Simulation summary

Crystal & Symmetry & System & Method & Remark & Result & measured \\
\hline
MnLiK$_2$F$_6$ & #225 & - & DFT-PBE & - & D(E) averaged from about 0.2 eV below to about 0.2 eV above E$_F$ 0.439 states/eV per atom; spin polarisation in the vicinity of the Fermi level 100 %; maximum spin magnetic moment on a single atom 3.578 Bohr magnetons & - \\
Fe2Pt3Ni3 & Pmmm & - & DFT-PBEsol & - & formation energy from the elements -0.16 eV atom⁻¹ & - \\
CaCu2Si2 & I4/mmm & at 2 GPa & DFT (LDA) & - & atomic volume 15.1 A^3/atom & CaCu2Si2 (I4/mmm) at ambient pressure: volume 16.32 Å³/atom (diffraction) \\
Li2ZnOSe & P4/mmm & +2.4% uniaxial strain along [100] & MACE-MPA-0 (machine-learned potential) & - & lowest ω$_{opt}$(Γ) (< 0 if imaginary) -100.9 cm^-1 & - \\
GaCoMnNb & #216 & - & SevenNet-l3i5 (machine-learned potential) & - & modulus of rigidity (Hill average) 17.60 GPa; aggregate Young's modulus Y (VRH) 50.61 GPa; C$_{11}$ 146.5 GPa; C$_{12}$ 130.7 GPa; C$_{44}$ 29.84 GPa; ν$_{VRH}$ 0.438 & - \\
NbYBa$_2$O$_6$ & #225 & - & DFT-PBEsol & without LO-TO splitting & highest Γ-point phonon frequency 799 cm^-1 & highest zone-centre phonon 806 cm⁻¹ (powder, Raman) \\
InCuNi & #156 & - & revPBE & - & D(E) averaged from about 0.4 eV below to about 0.4 eV above E$_F$ 0.503 states/eV per atom & - \\
SnHfO$_4$ & #65 & - & DFT-PBEsol & - & static relative permittivity 16.9 & - \\
Fe$_2$Co & #69 & - & DFT-PBE & - & net magnetic moment μ 2.28 Bohr magnetons per atom & - \\
ordered Ge$_{0.2}$Si$_{0.8}$ & #8 & (100)-plane biaxial strain: -0.5% & GFN1-xTB (tight binding) & - & strain energy per atom 0.568 meV/atom; average in-plane stress (tensile positive) -0.810 GPa & - \\
Ga$_3$P$_2$As & #8 & - & DFT-PBEsol & - & effective mass of electrons 0.16 mₑ & - \\
SnCdO$_2$ & #11 & - & HSE06@PBE & - & calculated E$_g$ (direct) 1.701 eV & - \\
TiGdO$_2$S & #123 & - & MACE-MPA-0 (machine-learned potential) & - & lowest ω$_{opt}$(Γ) (< 0 if imaginary) -184.9 cm^-1 & - \\
quartz-type GeO$_2$ & - & - & revPBE & doubtful & directional harmonic mean hole mass ⟨1/m$_h$*⟩⁻¹ 4.798 mₑ & - \\
SiGe7 & P-43m & -1.6% biaxial strain in the (111) plane & DFT-PBEsol & without LO-TO splitting & highest Γ-point phonon frequency 396 cm^-1 & - \\
NiAs$_2$O$_6$ & #162 & - & MACE-MPA-0 (machine-learned potential) & - & atomic volume 10.3 A^3/atom & - \\
NiPdMnGe & #216 & - & revTPSS & - & D(E) averaged from about 0.2 eV below to about 0.2 eV above E$_F$ 0.530 states/eV per atom; mean Fermi speed 5.186 10⁵ m/s; spin polarisation in the vicinity of the Fermi level -15.82 %; maximum spin magnetic moment on a single atom 3.633 Bohr magnetons & - \\
WS$_3$ & #221 & (001)-plane biaxial strain: +3% & GFN1-xTB (tight binding) & - & strain energy per atom 35.61 meV/atom; average in-plane stress (tensile positive) 6.805 GPa & - \\
half-Heusler SnNiZr & - & +2% biaxial strain in (001), no Poisson relaxation & DFT-PBEsol & - & lowest ω$_{opt}$(Γ) (< 0 if imaginary) 180.6 cm^-1 & - \\
GaInS$_3$ & #155 & - & r2SCAN+D3(BJ)-ATM & - & effective mass of electrons 0.10 mₑ & - \\
AgCuSn2 & P-3m1 & - & SevenNet-0 (machine-learned potential) & without LO-TO splitting & highest Γ-point phonon frequency 170 cm^-1 & - \\
ordered CdSe$_{0.625}$Te$_{0.375}$ & #156 & (0001)-plane biaxial strain: -2% & DFT-PBEsol & - & strain energy per atom 6.411 meV/atom; average in-plane stress (tensile positive) -1.563 GPa & - \\
MnTe & #194 & at p = 4 GPa & DFT (LDA) & - & net magnetic moment μ 0.73 Bohr magnetons per atom & - \\
Mn$_2$LaNaO$_6$ & #123 & uniaxially strained by -0.8% along [110] & DFT-PBEsol & not the ground state & net magnetic moment μ 0.60 Bohr magnetons per atom & - \\